## Cd4GeO8Sn in C2/m, (010) in-plane biaxial strain of +1.5%
MACE-MPA-0 (machine-learned potential) results
minimum optical phonon frequency ω_min at the Γ point (imaginary modes negative): 61.88 cm⁻¹

## O4SiZr in P6_3mc
DFT-PBEsol results
formation energy per atom: -3.06 eV per atom
lab value: O4SiZr (zircon, I41/amd): formation enthalpy = -486 kcal/mol (298 K)

## CaAuF5 in P-1
DFT-r2SCAN results
average volume per atom: 17.0 Å^3/atom

## In3AlP3Sb in Pmm2
r2SCAN0 results
calculated band-gap energy: 2.15 eV

## CInVZr in P-3m1
DFT-r2SCAN results
average volume per atom: 15.9 Å^3/atom

## NbRu4V7 in Cm
DFT-PBEsol results
bulk elastic modulus: 250 GPa

## Br6Cu2Sn in R-3, at 4 GPa
PET-MAD-S 1.6+D3(BJ) (machine-learned potential) results
remark: without LO-TO splitting
ω_max(Γ): 226 cm⁻¹

## α-SSn, (010) in-plane biaxial strain of -2.4%
DFT-r2SCAN results
calculated band-gap energy: 1.17 eV
lab value: unstrained SSn (orthorhombic (GeS-type, Pnma)): band gap = 1.16 eV (single crystal, 20 K, x-polarised optical absorption)

## CuLaOS in P4/nmm
DFT-HSE06 results
calculated band-gap energy: 2.91 eV
lab value: band gap = 3.14 eV (tetragonal, direct)

## LaTaO4 in I41/amd, on the lattice of LaVO4
DFT-PBEsol results
calculated band-gap energy: 4.70 eV

## Cd3Hg2S4Te in Imm2, at 1 GPa
DFT-PBEsol results
calculated band-gap energy: 0.00 eV

## HRbS in Cmcm, (001) in-plane biaxial strain of -2%
DFT-r2SCAN results
maximum first-shell S–neighbour separation r_max: 1.347 Å
lattice strain Δd/d_0 of the (001) planes: 1.399 %